At the r2SCAN level, cubic Y₂RuRh (Fm-3m) shows a volume per atom of 19.7 Å³/atom.
According to r2SCAN, orthorhombic BaAg₂ZrSe₄ (I222) has a volume per atom of 28.5 Å³/atom.
According to r2SCAN, orthorhombic ZnNH (Pmn2₁) has a magnetization M of 0.00 μB per atom.
At the the RPA on the volume (on PBEsol's orbitals) level, trigonal Ba₃TeS₂ (P-3m1) shows a RPA equilibrium volume of 35.68 Å³/atom.
According to r2SCAN, rhombohedral Fe₃NiBeSi₃ (R3) has a bulk elastic modulus of 201 GPa.
According to r²SCAN+rVV10, jacobsite (MnFe₂O₄) has a magnetization M of 0.71 μB per atom. As measured, it has a saturation moment per atom of 0.714 μB (extrapolated to 0 K).
At the r2SCAN level, trigonal SrMgMnBi₂ (P-3m1) shows a calculated minimum direct energy gap of 0.79 eV.
According to r²SCAN+U+rVV10, rhombohedral NiMnF₆ (R-3) has a crystal density of 4.27 g cm⁻³ and an energy above the convex hull of competing phases of -87 meV per atom.
At the r²SCAN+rVV10 level, monoclinic Rb₃Pd₂Sc₃Se₁₀ (Cm) shows a volume per atom of 28.4 Å³/atom.
At the r²SCAN+U level, tetragonal FeCl₂ (I-42d) shows a calculated minimum direct energy gap of 2.91 eV.
At the PBE level, tetragonal Li₂VSb (I4/mmm) shows an E_form of -0.02 eV atom⁻¹.
At the r²SCAN+rVV10 level, layered double perovskite Cs₄CdSb₂Cl₁₂ shows an E_form of -1.76 eV atom⁻¹.
At the r²SCAN+rVV10 level, orthorhombic K₂SbF₅ (Cmcm) shows a volume per atom of 16.2 Å³/atom. In the lab, K2SbF5 (Cmcm) shows a volume of 17.45 Å³/atom (diffraction).
According to r²SCAN+rVV10, Fe4I2Cl13 (P-1) has an E_form of -0.97 eV atom⁻¹.
At the PBE level, monoclinic Cs₂SiTe₃ (C2/m) (no spin) shows a crystal density of 3.89 g cm⁻³ and an E_coh per atom of 2.92 eV atom⁻¹.
At the r²SCAN+U level, orthorhombic MnTeO₃ (Pnma) shows a maximum on-site magnetic moment of 4.26 Bohr magnetons and a saturation magnetisation μ_0M_s of 0.00 T.
According to mBJ, tetragonal Bi₂ZnO₆ (P4₂/mnm) has a calculated TB-mBJ direct–fundamental bandgap difference ΔE_g of 0.35 eV.
At the r2SCAN level, tetragonal RbGdS₄ (P4/nbm) shows a volume per atom of 24.8 Å³/atom.
According to r²SCAN+U, trigonal Fe₃B₇O₁₃I boracite has a maximum on-site magnetic moment of 3.40 Bohr magnetons, a saturation magnetisation μ_0M_s of 0.00 T and a FM stabilisation energy against the most favourable competing order of -13 meV per magnetic atom.
According to r²SCAN+rVV10, Cu2TiBr6 (C2/m) has a volume per atom of 26.2 Å³/atom.
At the r2SCAN level, hexagonal La2O3 (P-3m1) shows a crystal density of 6.58 g cm⁻³ and an E_coh per atom of 6.96 eV atom⁻¹. When it is measured, the density is 6.51 g/cm³ (theoretical full density) and the cohesive energy is 7.0141 eV per atom (0 K).
At the r²SCAN+rVV10 level, rhombohedral Rb₅InPb₈ (R-3m) shows an E_form of -0.30 eV atom⁻¹.
At the r²SCAN+rVV10 level, rhombohedral Y₃BiO₄Cl₄ (R3m) shows a crystal density of 4.80 g cm⁻³, an energy above the convex hull of competing phases of 57 meV per atom and an E_coh per atom of 5.64 eV atom⁻¹.
According to r2SCAN, monoclinic Mn₄WN₅ (P2₁) has a crystal density of 6.36 g cm⁻³ and an E_coh per atom of 5.04 eV atom⁻¹.